Calculated properties

compound & symmetry & method & remark & result & observed \\
\hline
Bi$_{2}$S$_{5}$Sn$_{2}$ & P$\bar{3}$m1 & hybrid DFT (HSE06) & - & theoretical min. direct gap 0.80 eV & - \\
CuP$_{3}$Si$_{2}$ & Cc & hybrid DFT (HSE06) & - & theoretical min. direct gap 0.98 eV; crystallographic density D$_{x}$ 3.28 g/cc; energy above the convex hull of competing phases -81 meV/atom & - \\
As$_{3}$NbO$_{8}$ & Pc & hybrid DFT (HSE06) & - & theoretical min. direct gap 3.71 eV; theoretical E$_{g}$^SOC 3.33 eV & - \\
Ba2CdTeO6 & R-3 & hybrid DFT (HSE06) & - & theoretical min. direct gap 2.92 eV & Ba2CdTeO6 (I4/m): band gap = 3.3 eV (powder, diffuse reflectance) \\
CaZn4Te5 & I-4m2 & hybrid DFT (HSE06) & - & theoretical min. direct gap 2.17 eV & - \\
Mn$_3$O$_5$(OH) & Cm & DFT (r2SCAN) & - & theoretical min. direct gap 0.75 eV & - \\
Ga2VO4 & Imma & r2SCANh & - & theoretical min. direct gap 0.61 eV; crystallographic density D$_{x}$ 5.85 g/cc; energy above the convex hull of competing phases 54 meV/atom & - \\
Cu2SiSe3 & Cc & HSEsol & - & theoretical min. direct gap 1.52 eV; crystallographic density D$_{x}$ 5.35 g/cc; energy above the convex hull of competing phases -21 meV/atom & density = 5.237 g/cm³ (β, monoclinic, X-ray density) \\
CdCl$_{3}$Li & Pnma & hybrid DFT (HSE06) & - & theoretical min. direct gap 4.62 eV & - \\
AlCdSbTe & Pmn2$_{1}$ & hybrid DFT (HSE06) & - & theoretical min. direct gap 1.84 eV; theoretical E$_{g}$^SOC 1.61 eV & - \\
La6WO12 & R-3 & r2SCANh & - & theoretical min. direct gap 4.47 eV; theoretical E$_{g}$^SOC 4.34 eV; crystallographic density D$_{x}$ 6.62 g/cc; energy above the convex hull of competing phases -13 meV/atom & - \\
NdBr$_2$Cl & Pm & hybrid DFT (HSE06) & 4f levels left out & theoretical min. direct gap 4.66 eV & - \\